DFT results

The V_Ti[0] defect in Ti3ZrN4 (Pm-3m, No. 221) (32-atom supercell, referenced to the pure elements) was studied in GGA-PBEsol, where its formation energy E_f equals 3.6 eV. A sheet of Si2CO2 (I-4m2) (2 layers) was studied in HSE06@PBE, where its calculated energy gap equals 4.0 eV. Within SevenNet-l3i5 (machine-learned potential), CrCuF4 (Cmmm, No. 65) (remark: without LO-TO splitting) is found to have a highest Γ-point phonon frequency of 473 cm^-1. Within GGA-PBEsol, the V_Ta[0] defect (site 1 of 2) in Ta2LiKO6 (R3, No. 146) (30-atom supercell) (remark: doubtful) is found to have a calculated widest gap in the density of states around EF of 1.185 eV. A (100) slab of B11 CuTi (d_slab = 7.8 Å) was studied in GGA-PBE, where its mean distance to the closest neighbouring atom equals 2.582 Å, its height difference between the highest and lowest nuclei in the film equals 6.157 Å and its shortest interatomic distance equals 2.532 Å. Within GGA-PBEsol, a (110) slab of NbTiSi4 (F222, No. 22) (d_slab = 4.1 Å) is found to have a work function of 4.2 eV. Ni2Co2W3Mn (Fmm2, No. 42) was studied in GGA-PBEsol, where its electronic DOS in a window of about ±0.4 eV centered on the Fermi energy equals 0.933 states/eV per atom. Within DFT-LDA, CoPI (Pca2_1, No. 29) is found to have an electronic DOS in a window of about ±0.4 eV centered on the Fermi energy of 0.639 states/eV per atom. Within GLLB-SC, ZrGeSi4N8 (Pm, No. 6) is found to have a conduction-band effective mass of 0.60 m₀. Within GGA-PBE, VO (I4/mmm) is found to have a cell parameter a of 3.030 Å and a c lattice constant of 4.264 Å. NiNbSi (P4_2/mmc, No. 131) was studied in MACE-MPA-0 (machine-learned potential), where its bulk modulus B0 equals 145 GPa. Within GFN1-xTB (tight binding), NbSi3C4 (P3m1, No. 156) is found to have an electronic DOS in a window of about ±0.4 eV centered on the Fermi energy of 0.447 states/eV per atom. Within GGA-PBEsol, WP2 (tungsten diphosphide) (C2/m, No. 12) is found to have a cell volume per atom of 14 Å³/atom. In experiments on it, the volume is 14.60 Å³/atom (diffraction). L10 FeNi (P4/mmm, No. 123) was studied in DFT-LDA, where its net magnetic moment μ equals 1.6 μB per atom. As measured, Fe0.5Ni0.5 (alloy, Fm-3m) has a saturation moment per atom of 1.65 μB (magnetisation). Within r²SCAN+D3(BJ), a sheet of SiS2 (P42/nmc) (2 layers) is found to have a mean distance to the closest neighbouring atom of 2.145 Å, a thickness d from the bottommost to the topmost atom of 8.222 Å and an avg. interlayer spacing of 5.546 Å. Within GGA-PBE, MoW2S8O (Cmmm, No. 65) (remark: doubtful: the cell and its end members may not have kept one structure) is found to have an excess enthalpy over a mechanical mixture of Cmmm W2MoO9 and Cmmm W2MoS9 of 178.9 meV/atom. The Se_i[0] defect in TiSSe (P3m1, No. 156) (27-atom supercell, referenced to the pure elements) was studied in PBE+D3(BJ), where its formation energy E_f equals 2.5 eV. HgTe (mercuric telluride) (F-43m, No. 216) was studied in GGA-PBE, where its cell parameter a equals 6.665 Å, its crystal density equals 7.363 g/cm^3, its mean distance to the closest neighbouring atom equals 2.886 Å and its mean bond length at the Te site for 4-fold coordination equals 2.886 Å. When HgTe (F-43m) is measured, a = 6.429 Å (sphalerite, 298 K) and the density is 8.08 g/cm³ (single crystal, 298 K). The V_In[0] defect in Ga2InP2As (Cm, No. 8) (36-atom supercell, referenced to the pure elements) was studied in LAK (remark: doubtful: it includes the strain energy of another functional's geometry), where its formation energy E_f equals 4.6 eV. Within r²SCAN, Ag2InMg3Sr2 (I4mm, No. 107) is found to have a calculated energy gap of 0.0 eV. Within GGA-PBE, the (010) surface of IrCoSi2 (Pmc21) (18.6 Å film) is found to have a work function of 4.7 eV. Within HSE03, the Si_Ti[0] defect in TiSi2O6 (C2, No. 5) (36-atom supercell) is found to have a calculated widest gap in the density of states around EF of 5.565 eV and a calculated energy gap between occupied and unoccupied states of 5.565 eV. Within PBE0, a neutral Zn vacancy in K4ZnP2 (R-3m) (under +1% of biaxial strain in the (0001) plane, 28-atom cell) is found to have a calculated energy gap between occupied and unoccupied states of 1.451 eV. Within PET-OMat-S (machine-learned potential), GaNi2Sb (Pmn2_1, No. 31) (remark: without LO-TO splitting) is found to have a highest Γ-point phonon frequency of 235 cm^-1.